First-principles data

At the N12 level, Ni$_{3}$CuSn$_{2}$ (space group P6/mmm) shows an atomic volume of 15.7 Å³ per atom.

At the AM05 level, Cu2ZnSnS4 (space group I-42m) shows an atomic volume of 19.6 Å³ per atom. When Cu2ZnSnS4 (I-4) is measured, the volume is 20.02 Å³/atom (293 K, diffraction).

At the r²SCAN level, CaVMnP$_{2}$ (space group I-4m2) (remark: doubtful: it relaxed to a cell whose proportions differ from the given one's by over 8%) shows an atomic volume of 17.7 Å³ per atom.

According to MACE-MPA-0 (machine-learned potential), Ti$_{4}$Ta$_{4}$SiGe$_{3}$ (space group Amm2) (-2.4% biaxial strain in the (100) plane) has an atomic volume of 16.5 Å³ per atom.

At the BLYP level, BeCdSi$_{2}$As$_{4}$ (space group I-4) shows an atomic volume of 23.0 Å³ per atom.

At the GGA-PBEsol level, ordered In$_{0.5}$Al$_{0.5}$N (space group P-4m2) (at 1.5 GPa) shows an atomic volume of 12.6 Å³ per atom.

At the MACE-MPA-0+D3(BJ) (machine-learned potential) level, InGa$_{3}$AsBi$_{3}$ (space group Amm2) (+1% biaxial strain in the (001) plane) shows an atomic volume of 30.9 Å³ per atom.

According to SCAN+rVV10, Mg$_{2}$BN$_{2}$Cl (space group C2/c) has an atomic volume of 14.6 Å³ per atom. Experiment gives Mg2BN2Cl (Pbca) a volume of 14.26 Å³/atom (diffraction).

According to r²SCAN, In$_{4}$NAs$_{2}$P (space group P3m1) has an atomic volume of 24.4 Å³ per atom.

At the PET-MAD-S 1.6 (machine-learned potential) level, InAl3Sb4 (space group Pmm2) (+1.6% uniaxial strain along [100]) shows an atomic volume of 31.0 Å³ per atom.

According to vdW-DF-cx, Cu3Sn (space group I4/mmm) has an atomic volume of 14.0 Å³ per atom. In the lab, Cu3Sn (Cmcm) shows a volume of 14.28 Å³/atom (293 K, diffraction).

According to r²SCAN+rVV10, anhydrous copper nitroprusside (FeCuC$_{5}$N$_{6}$O) (+2.4% biaxial strain in the (001) plane) has an atomic volume of 20.2 Å³ per atom.

According to PET-OMat-S (machine-learned potential), HfMoPt4 (space group Pmmm) has an atomic volume of 16.2 Å³ per atom.

At the SCAN0 level, delafossite LaCuO2 (space group R-3m) (+3% uniaxial strain along [11-20]) shows an atomic volume of 18.1 Å³ per atom. As measured, unstrained LaCuO2 (R-3m) has a volume of 18.10 Å³/atom (diffraction).

At the SCAN level, MgAg$_{2}$GeTe$_{4}$ (space group I-42m) shows an atomic volume of 31.4 Å³ per atom.

According to r²SCAN, Pb$_{3}$SnS$_{4}$ (space group R-3m) (+1.2% biaxial strain in the (0001) plane) has an atomic volume of 26.4 Å³ per atom.

At the HSE level, InAl$_{3}$P$_{2}$Sb$_{2}$ (space group Cm) shows an atomic volume of 25.8 Å³ per atom.

At the r²SCAN level, Ga$_{2}$Al$_{2}$N$_{3}$P (space group Cmm2) shows an atomic volume of 13.0 Å³ per atom.

According to GGA-PBEsol, trigonal BaSi2 (space group P-3m1) (-0.75% biaxial strain in the (10-10) plane) has an atomic volume of 24.1 Å³ per atom. In experiments on unstrained BaSi2 (P-3m1), the volume is 25.20 Å³/atom (diffraction).

At the TM level, SrAg (space group Pm-3m) shows an atomic volume of 28.9 Å³ per atom. In the lab, SrAg (Pnma) shows a volume of 31.59 Å³/atom (diffraction).

At the HSE level, Ti$_{2}$Se (space group P4/nmm) shows an atomic volume of 18.8 Å³ per atom. When Ti2Se (Pnnm) is measured, the volume is 16.46 Å³/atom (diffraction).

At the MACE-MPA-0 (machine-learned potential) level, AlInGa2P3As (space group Cm) shows an atomic volume of 22.9 Å³ per atom.

According to HSE, LaNiIn2Si (space group Imm2) has an atomic volume of 21.2 Å³ per atom.

According to mBEEF, CuCo5 (space group P-62m) has an atomic volume of 10.7 Å³ per atom.